DFT results

Nb3B2 [P4/mbm, tetragonal], at the lattice parameters of V3B2 by r²SCAN => computed energy band gap 0.00 eV
In2Ga3As2Sb3 [R3m, rhombohedral] by HSE => computed energy band gap 0.00 eV
α-calcium, +3% strain along [111], no Poisson relaxation by HSE => computed energy band gap 0.00 eV [measured: unstrained Ca (Fm-3m): band gap 0 eV (a metal, no gap)]
CsKIn2Pb2 [P4mm, tetragonal] by SCAN+rVV10 => computed energy band gap 0.00 eV
Ba2SrAl2As4 [C2/m, monoclinic], at the lattice parameters of Ba2CaAl2As4 by sX-LDA => computed energy band gap 0.41 eV
La4Sc2O9 [P-3m1] by DD-RSH-CAM => computed energy band gap 5.92 eV
MgAlIn2 [I-4m2, tetragonal], +3% (001) biaxial strain by r²SCAN => computed energy band gap 0.00 eV
HgZn3SeTe3 [Pmm2, orthorhombic], +2.25% shear deformation between [100] and [010] by LDA => computed energy band gap 0.39 eV
Cd4MgSe4Te [Imm2] by HISS => computed energy band gap 1.93 eV
ZrTiTe4 [C2/m] by LAK => computed energy band gap 0.00 eV
NaAg3ZrSe4 [P-43m, cubic], (111) plane strained biaxially by +2%, remaining dimensions unchanged by HSE => computed energy band gap 2.12 eV
AuPd2Sn [P4/mmm], on the lattice of AuAg2Sn by N12 => computed energy band gap 0.00 eV
B5P2AsSb2 [R3m] by HSE => computed energy band gap 0.99 eV
Rb2AuCl [Cmcm, orthorhombic] by r²SCAN => computed energy band gap 0.70 eV
AcCuTeO6 [P312] by r²SCAN+rVV10 => computed energy band gap 1.11 eV
Ga5AlN4As2 [P3m1, trigonal] by GGA-PBEsol => computed energy band gap 0.00 eV